{"formula": "Al2SiO5", "sg": "Cmcm", "measured": "Al2SiO5 (Pnma): Debye temperature 900 K (calorimetric, adiabatic calorimetry below about 20 K); Al2SiO5 (andalusite, Pnnm): longitudinal speed of sound 9.668 km/s (single crystal, 298 K, Hill average from single-crystal elastic constants, Brillouin scattering), transverse speed of sound 5.572 km/s (single crystal, Reuss average from single-crystal constants, Brillouin scattering); Al2SiO5 (sillimanite, Pnma): shear modulus 92.86 GPa (single crystal, isotropic average), Young's modulus 235.9 GPa, Poisson's ratio 0.271 (single crystal, 298 K, Hill average from single-crystal elastic constants, Brillouin scattering)", "xc": "MACE-MPA-0 (machine-learned potential)", "G_Hill [GPa]": 118.5, "VRH Young's modulus [GPa]": 301.9, "ν_VRH": 0.273, "longitudinal sound speed in the polycrystalline material [km/s]": 10.35, "speed of sound (shear waves, polycrystal) [km/s]": 5.782, "Debye temperature from elastic constants [K]": 905.3}